Calculated properties

* 3R-MoSeS (R3m): GW (G0W0 from LDA) (remark: doubtful) calculated energy band gap 1.06 eV; vs experiment: MoSeS (P3m1): band gap = 1.96 eV (film, 1 layer, 13 K, scanning tunnelling spectroscopy)
* tetragonal SnSiC2 (I-42d), (110) surface plane, slab thickness = 10.1 Å: DFT (PBE) calculated energy band gap 0.54 eV
* GaAl5P6 (Pmm2): HSE06@PBE calculated energy band gap 2.32 eV
* monoclinic bismuth disulfide (C2/m), (001) surface plane, slab thickness = 4.4 Å: TPSS calculated energy band gap 1.66 eV; vs experiment: BiS2 (monoclinic high-pressure phase, C2/m): band gap = 1.1 eV (powder, UV-Vis-NIR spectroscopy)
* rock-salt sodium bromide (Fm-3m), (110) surface plane, slab thickness = 4.3 Å: hybrid DFT (HSE06) calculated energy band gap 5.05 eV; vs experiment: bulk NaBr (Fm-3m): band gap = 7.4 eV
* triclinic GeCSi4 (P-1): DFT (r2SCAN) calculated energy band gap 0.69 eV
* zircon-type lutetium phosphate (I4_1/amd), (110) surface plane, slab thickness = 9.6 Å: DFT (PBEsol) calculated energy band gap 4.70 eV; vs experiment: bulk LuPO4 (I41/amd): band gap = 8.3 eV
* Ag2InSn (P21/m): DFT (PBEsol) calculated energy band gap 0.00 eV
* triclinic Cu2ZnSnSe3S (P1): DFT (PBEsol) calculated energy band gap 0.00 eV; vs experiment: Cu2ZnSn(S0.25Se0.75)4 (alloy, kesterite, I-4): optical gap = 1.1 eV (film, solar cell absorber, S/(S+Se) ratio by EDS, external quantum efficiency)
* rhombohedral InAlGa2O6 (indium aluminum gallium oxide) (R3): DFT (LDA) calculated energy band gap 2.62 eV
* orthorhombic YTlBr4 (yttrium thallium bromide) (Cmmm), (010) surface plane, slab thickness = 5.2 Å: HSE06@PBE calculated energy band gap 4.39 eV
* hexagonal ZrMoN2 (zirconium molybdenum nitride) (P-6m2), (11-20) surface plane, slab thickness = 8.9 Å: DFT (r2SCAN) calculated energy band gap 0.00 eV
* hcp zinc (P6_3/mmc), (10-10) surface plane, slab thickness = 9.1 Å: RPBE calculated energy band gap 0.00 eV; vs experiment: bulk Zn (P63/mmc): band gap = 0 eV (a metal, no gap)
* monoclinic ScVAs2Br2 (Pm), two-dimensional crystal, 1 layer thick: hybrid DFT (HSE06) calculated energy band gap 1.35 eV
* 4Hc-tantalum diselenide (P6_3mc), two-dimensional crystal, 1 layer thick: PBE+D3(BJ) calculated energy band gap 0.00 eV; vs experiment: bulk TaSe2 (phase not stated): band gap = 0 eV (a metal, no gap)
* orthorhombic Ta2TiC3 (tantalum titanium carbide) (Immm), (001) surface plane, slab thickness = 18.7 Å: DFT (r2SCAN) calculated energy band gap 0.00 eV
* layered hexagonal aluminum nitride: DFT (PBE) calculated energy band gap 3.22 eV; vs experiment: AlN (wurtzite, P63mc): band gap = 6.1 eV (0 K)
* tetragonal KNa2SbS4 (I-42m), (001) surface plane, slab thickness = 3.9 Å: DFT (PBE) calculated energy band gap 2.45 eV
* hexagonal HfSiC2 (P6_3mc): HSE06@PBE calculated energy band gap 1.75 eV
* orthorhombic TiMoSi4 (titanium molybdenum silicide) (F222): AM05 calculated energy band gap 0.00 eV
* rhombohedral alumina (R-3): PBE0@PBE calculated energy band gap 8.48 eV; vs experiment: Al2O3 (sapphire, R-3c): band gap = 9.0 eV
* orthorhombic HfPtSi (hafnium platinum silicide) (Pnma), (001) surface plane, slab thickness = 18.7 Å: DFT (PBEsol) calculated energy band gap 0.00 eV
* delta-AuSn (P63/mmc), (11-20) surface, 8.6 Å film: PW91 calculated energy band gap 0.00 eV; vs experiment: bulk AuSn (B8_1, P63/mmc): band gap = 0 eV (a metal, no gap)
* orthorhombic SrPbZrTiO6 (Pmm2): B3LYP calculated energy band gap 4.01 eV